First-principles data

| compound | space group | case | theory | remark | highest optical phonon frequency at Γ [cm⁻¹] | experiment |
|---|---|---|---|---|---|---|
| ScInGa2O6 | P-3m1 | - | PBEsol | without LO-TO splitting | 664 | - |
| low quartz (silica) | - | (0001) in-plane biaxial strain of +1.2% | PBEsol | without LO-TO splitting | 1144 | unstrained SiO2 (P3221): highest zone-centre phonon 1157 cm⁻¹ (1.5 K, infrared reflectivity fit) |
| Co3RuSi8 | Cmmm, No. 65 | - | GFN1-xTB (tight binding) | without LO-TO splitting | 406 | - |
| Sn2GeC | P-4m2, No. 115 | - | PBEsol | without LO-TO splitting | 474 | - |
| gallium phosphide (GaP) | R-3m, No. 166 | (10-10) in-plane biaxial strain of -0.8% | PBE | without LO-TO splitting | 454 | unstrained GaP (F-43m): highest zone-centre phonon 366 cm⁻¹ (300 K, infrared reflectivity) |
| zirconium titanate (ZrTiO4) | Cmmm, No. 65 | +1.5% strain applied along the [001] axis | PET-MAD-S 1.6+D3(BJ) (machine-learned potential) | without LO-TO splitting | 800 | unstrained ZrTiO4 (alloy, Pbcn): highest zone-centre phonon 799 cm⁻¹ (Raman spectroscopy) |
| NbSSe | - | freestanding sheet | PBEsol | without LO-TO splitting | 372 | - |
| Zn2SeTe | P-4m2, No. 115 | +1% strain applied along the [110] axis | PBE | without LO-TO splitting | 183 | - |
| wurtzite AlAs | P63mc | - | PBEsol | without LO-TO splitting | 357 | AlAs (zinc blende, F-43m): highest zone-centre phonon 363 cm⁻¹ (Raman) |
| Rb3Ta2NbO9 | P-3m1, No. 164 | - | SevenNet-l3i5 (machine-learned potential) | without LO-TO splitting | 797 | - |
| Sb2AlNP2 | P3m1, No. 156 | - | MACE-MPA-0 (machine-learned potential) | doubtful: it relaxed to a cell whose proportions differ from the given one's by over 8%; without LO-TO splitting | 420 | - |
| Ba2PbSnO6 | P4/mmm, No. 123 | - | SevenNet-l3i5 (machine-learned potential) | without LO-TO splitting | 593 | - |
| Fe2CoPtB2 | Pma2, No. 28 | - | PET-OMat-S (machine-learned potential) | without LO-TO splitting | 524 | - |
| NaGaSe2 | I-42d, No. 122 | - | PET-OMat-S (machine-learned potential) | without LO-TO splitting | 239 | - |
| SnSi5C6 | Cm | - | SevenNet-l3i5 (machine-learned potential) | without LO-TO splitting | 843 | - |
| IrNi3Ge4 | P21/m, No. 11 | - | MACE-MPA-0 (machine-learned potential) | without LO-TO splitting | 261 | - |
| Ga2PAs | R3m, No. 160 | lattice fixed to that of In2PAs | MACE-MPA-0 (machine-learned potential) | without LO-TO splitting | 255 | - |
| rock salt hafnium nitride | - | - | r²SCAN | without LO-TO splitting | 500 | - |
| Rb2O6IBr | Cm | - | PBEsol | without LO-TO splitting | 783 | - |
| half-Heusler LuNiBi | F-43m, No. 216 | - | r²SCAN | without LO-TO splitting | 177 | - |
| boron nitride (BN) | - | freestanding sheet | PBE | without LO-TO splitting | 1345 | - |
| PtAuIn2Ge2 | R-3m, No. 166 | - | SevenNet-l3i5 (machine-learned potential) | without LO-TO splitting | 142 | - |
| Al2GeSiO7 | Cm | - | SevenNet-l3i5 (machine-learned potential) | without LO-TO splitting | 1079 | - |
| NbWSi4 | Cmmm, No. 65 | - | MACE-MPA-0 (machine-learned potential) | without LO-TO splitting | 402 | - |